| crystal | space group | case | method | V/N [Å³/atom] | expt. |
|---|---|---|---|---|---|
| hexagonal AlKC | P63/mmc, #194 | - | r²SCAN | 18.2 | - |
| monoclinic GaLiH4 | Cc, #9 | no spin | r²SCAN | 14.3 | - |
| tetragonal CuNiLiAs | P4/nmm, #129 | - | GGA-PBE | 12.4 | - |
| hexagonal CuNiTh | P6/mmm, #191 | - | r²SCAN | 18.8 | - |
| monoclinic Cr5TlS8 | C2/m, #12 | - | r²SCAN | 18.5 | - |
| Os2Ta8V2O7 | Cmmm | - | GGA-PBE | 13.0 | - |
| orthorhombic YbCl2 | Pbca, #61 | - | r²SCAN | 24.8 | volume = 25.61 Å³/atom (diffraction) |
| hexagonal Bi3CuZr5 | P63/mcm, #193 | - | r²SCAN | 21.9 | volume = 22.81 Å³/atom (293 K, diffraction) |
| ZrRh | Pm-3m | - | r²SCAN | 17.7 | volume = 17.89 Å³/atom (diffraction) |
| rhombohedral Lu3O4Cl | R-3m, #166 | - | GGA-PBE | 15.4 | - |
| orthorhombic Fe2BTe4O12 | I212121, #24 | - | r2SCAN+U | 15.6 | - |
| orthorhombic CuSe3Br | Pmna, #53 | - | HSEsol | 24.8 | volume = 24.80 Å³/atom (diffraction) |
| monoclinic LiB3O5 | P21, #4 | - | r2SCAN+rVV10 | 9.1 | LiB3O5 (Pna21): volume = 8.97 Å³/atom (248 K, diffraction) |
| A15 OsMo3 | - | - | r²SCAN | 15.3 | volume = 15.34 Å³/atom (diffraction) |
| monoclinic N2S5Cl8O4 | C2, #5 | - | r2SCAN+D4 | 21.1 | - |
| monoclinic Rh2ZnTe4 | C2/m, #12 | no spin | r²SCAN | 23.4 | - |
| rhombohedral LaBa2SbO6 | R-3, #148 | - | r²SCAN | 16.2 | - |
| TlLuOS | P63mc | - | r2SCAN+rVV10 | 20.4 | - |
| monoclinic NaBH4S4 | Pc, #7 | - | r²SCAN | 17.4 | - |
| cochromite (Cr2CoO4) | - | - | r2SCAN+U | 10.4 | volume = 10.34 Å³/atom (diffraction) |
| monoclinic MgGe2F6 | C2/c, #15 | - | r²SCAN | 19.5 | - |
| orthorhombic V2CaO5 | Cmcm, #63 | - | r2SCAN+rVV10 | 14.2 | - |
| trigonal CdHg2Mg4F12 | P-31m, #162 | - | r²SCAN | 15.1 | - |
| tetragonal PuUO4 | P4/mmm, #123 | - | r²SCAN | 13.2 | - |